{"compound": "SnHf2GeO8", "space_group": "C2/m, No. 12", "method": "DFT (r2SCAN)", "calculated widest gap near the Fermi level [eV]": 2.676, "calculated gap between filled and empty levels [eV]": 2.676}
{"compound": "aluminium sulphide (Al2S3)", "space_group": "I41md, No. 109", "method": "DFT (r2SCAN)", "calculated widest gap near the Fermi level [eV]": 3.686, "calculated gap between filled and empty levels [eV]": 3.686, "measured": "Al2S3 (P61): band gap 4.1 eV"}
{"compound": "B2PAs", "space_group": "Cm, No. 8", "system": "As_P× defect, in-plane biaxial strain of +1.2%, (10-10) orientation (pseudocubic {211}), 36-atom simulation cell", "method": "GW (G0W0@PBEsol)", "calculated widest gap near the Fermi level [eV]": 1.439, "calculated gap between filled and empty levels [eV]": 1.439}
{"compound": "ZnHgSeTe", "space_group": "Pm, No. 6", "system": "V_Te× defect (next to 2 Hg and 2 Zn), 24-atom supercell", "method": "hybrid DFT (HSE06)", "calculated widest gap near the Fermi level [eV]": 0.948, "calculated gap between filled and empty levels [eV]": 0.948}
{"compound": "Ga7P3As4", "space_group": "R3m, No. 160", "system": "Se_As defect (site 3 of 4), Se doping level: 25%", "method": "DFT (r2SCAN)", "calculated widest gap near the Fermi level [eV]": 0.305, "calculated gap between filled and empty levels [eV]": 0.000}
{"compound": "Hg3ZrSe2Br6", "space_group": "P21/c", "system": "Al substituting for Hg (site 1 of 2), 8.33% Al", "method": "DFT-PBEsol", "calculated widest gap near the Fermi level [eV]": 1.906, "calculated gap between filled and empty levels [eV]": 0.000}
{"compound": "Sr4BaO5", "space_group": "C2/m, No. 12", "system": "Se_O defect (next to 2 Ba and 4 Sr), Se doping level: 10%", "method": "DFT (r2SCAN)", "calculated widest gap near the Fermi level [eV]": 3.220, "calculated gap between filled and empty levels [eV]": 3.220}
{"compound": "2H-YCuO2", "space_group": "P63/mmc", "system": "V substituting for Cu, 1 in 8", "method": "DFT-PBEsol", "calculated widest gap near the Fermi level [eV]": 0.535, "calculated gap between filled and empty levels [eV]": 0.120, "measured": "undoped YCuO2 (phase not stated): optical gap 3.5 eV"}
{"compound": "SrHfO3", "space_group": "Pnma", "system": "Ti substituting for Sr, 1 in 8", "method": "evGW0@r²SCAN", "calculated widest gap near the Fermi level [eV]": 3.213, "calculated gap between filled and empty levels [eV]": 2.572, "measured": "SrHfO3 (Pnma): band gap 6.1 eV (film, spectroscopic ellipsometry)"}
{"compound": "Y4Zr3O12", "space_group": "P-1", "method": "hybrid DFT (HSE06)", "calculated widest gap near the Fermi level [eV]": 5.868, "calculated gap between filled and empty levels [eV]": 5.868}
{"compound": "MgFeAlO4", "space_group": "Imma", "system": "neutral Mg vacancy, 28-atom cell", "method": "LC-ωPBE", "remark": "doubtful", "calculated widest gap near the Fermi level [eV]": 6.444}
{"compound": "AuCsNH3", "space_group": "C2/c, No. 15", "system": "Cd_Au defect, 1 of 8 replaced", "method": "DFT (r2SCAN)", "remark": "doubtful", "calculated widest gap near the Fermi level [eV]": 0.442}
{"compound": "Sc2InN3", "space_group": "Pmmm", "system": "neutral In vacancy, 24-atom cell", "method": "PBEsol+SOC", "remark": "doubtful: the moment doesn't fit the electron count, so bands are partly filled on this k-mesh", "calculated widest gap near the Fermi level [eV]": 0.605, "calculated gap between filled and empty levels [eV]": 0.000}
{"compound": "Al2In6P7Sb", "space_group": "R3m, No. 160", "method": "hybrid DFT (HSE06)", "calculated widest gap near the Fermi level [eV]": 0.207, "calculated gap between filled and empty levels [eV]": 0.207}
{"compound": "Cd2Mg2Se3Te", "space_group": "R3m, No. 160", "system": "Bi_Te defect, 1 of 4 replaced", "method": "hybrid DFT (HSE06)", "remark": "doubtful: a missing or small moment may come from starting with too little spin, or none", "calculated widest gap near the Fermi level [eV]": 0.441, "net spin moment of the cell [μB]": 0.000, "largest spin moment on one atom [μB]": 0.000}
{"compound": "CdAg2SiSe2Te2", "space_group": "Fmm2, No. 42", "system": "As_Te defect, 1 of 8 replaced", "method": "hybrid DFT (HSE06)", "calculated widest gap near the Fermi level [eV]": 0.593, "calculated gap between filled and empty levels [eV]": 0.000}
{"compound": "CrInSr3O6", "space_group": "R-3c, No. 167", "system": "Tl_In defect, 1 of 4 replaced", "method": "DD-RSH-CAM", "remark": "not the ground state", "calculated widest gap near the Fermi level [eV]": 4.694, "calculated gap between filled and empty levels [eV]": 4.694, "net spin moment of the cell [μB]": 12, "largest spin moment on one atom [μB]": 2.676}
{"compound": "cooperite (platinum monosulfide)", "system": "Ca_Pt defect, 1 of 16 replaced", "method": "hybrid DFT (HSE06)", "calculated widest gap near the Fermi level [eV]": 1.582, "calculated gap between filled and empty levels [eV]": 1.582, "measured": "undoped PtS (P42/mmc): band gap 0.64 eV (thermal gap)"}
{"compound": "chalcopyrite CuInS2", "space_group": "I-42d", "system": "Cd substituting for Cu, 25% Cd", "method": "hybrid DFT (HSE06)", "calculated widest gap near the Fermi level [eV]": 0.873, "calculated gap between filled and empty levels [eV]": 0.000, "measured": "undoped CuInS2 (chalcopyrite, I-42d): band gap 1.5 eV (298 K)"}
{"compound": "SnMnY2O6", "space_group": "R3, No. 146", "system": "Bi_Y defect (site 2 of 2), 1 of 8 replaced", "method": "hybrid DFT (HSE06)", "calculated widest gap near the Fermi level [eV]": 3.318, "calculated gap between filled and empty levels [eV]": 3.318, "net spin moment of the cell [μB]": 20, "largest spin moment on one atom [μB]": 4.563}
{"compound": "AlScN2", "space_group": "P2/m, No. 10", "system": "Hg_Al defect (site 1 of 3), 1 of 8 replaced", "method": "mBEEF", "calculated widest gap near the Fermi level [eV]": 1.317, "calculated gap between filled and empty levels [eV]": 0.000}
{"compound": "Ge7SSe5Te", "space_group": "Cm, No. 8", "system": "As_Se defect (site 4 of 5), 1 of 15 replaced", "method": "MS1", "calculated widest gap near the Fermi level [eV]": 0.280, "calculated gap between filled and empty levels [eV]": 0.000}
{"compound": "Al2In3N5", "space_group": "Imm2, No. 44", "method": "HSE12", "calculated widest gap near the Fermi level [eV]": 1.918, "calculated gap between filled and empty levels [eV]": 1.918, "measured": "Al0.40In0.60N (alloy, P63mc): optical gap 2.3 eV (film, 298 K, apparent gap, high residual carrier concentration, optical transmittance)"}
{"compound": "silver(I) iodide (AgI)", "space_group": "P63mc, No. 186", "system": "V_I× defect (site 2 of 2), 32-atom supercell", "method": "SCAN+rVV10", "remark": "doubtful: the moment doesn't fit the electron count, so bands are partly filled on this k-mesh", "calculated widest gap near the Fermi level [eV]": 0.642, "calculated gap between filled and empty levels [eV]": 0.000, "measured": "undoped AgI (wurtzite, P63mc): band gap 2.8 eV (300 K)"}